{"compound": "TaNbC2", "space_group": "P-6m2", "system": "(11-20) surface, 3.7 Å film", "method": "PBEsol", "work function [eV]": 4.04}
{"compound": "TiTaCN", "space_group": "R3m", "system": "(11-20) facet, 6.1 Å thick layer", "method": "r2SCAN", "work function [eV]": 3.78}
{"compound": "3R-NbSe2", "system": "freestanding sheet, 1 ML", "method": "optB86b-vdW", "work function [eV]": 5.67, "measured": "NbSe2 (P63/mmc): work function 5.9 eV"}
{"compound": "TaWS4", "space_group": "Cm", "system": "freestanding sheet, 3-layer slab", "method": "r2SCAN+rVV10", "work function [eV]": 6.04}
{"compound": "rhombohedral Sb", "space_group": "R-3m", "system": "(0001) facet, 11.1 Å thick layer", "method": "PBEsol", "work function [eV]": 4.42, "measured": "Sb (R-3m): work function 4.56 eV (mean of literature values, surface cleanliness less certain)"}
{"compound": "Ru2CoCuAl2", "space_group": "Cmmm", "system": "(100) facet, 4.1 Å thick layer", "method": "r2SCAN", "work function [eV]": 4.53}
{"compound": "PdPtSbI", "space_group": "P3m1", "system": "(11-20) facet, 6.3 Å thick layer", "method": "PBEsol", "work function [eV]": 4.75}
{"compound": "Hf3CN2", "space_group": "I4/mmm", "system": "(110) facet, 9.2 Å thick layer", "method": "rev-vdW-DF2", "work function [eV]": 2.89}
{"compound": "Zr2Al", "space_group": "I4/mcm", "system": "(101) facet, 8.5 Å thick layer", "method": "LDA", "work function [eV]": 3.92}
{"compound": "delafossite CuInO2", "space_group": "R-3m", "system": "(10-10) surface, 3.8 Å film", "method": "PBE+D3", "work function [eV]": 5.34}
{"compound": "TiSi2", "system": "(001)-oriented slab, ~8 Å thick", "method": "PBE", "work function [eV]": 3.79}
{"compound": "Hf2RuNi", "space_group": "P4/mmm", "system": "(110) facet, 6.8 Å thick layer", "method": "PBEsol", "work function [eV]": 3.87}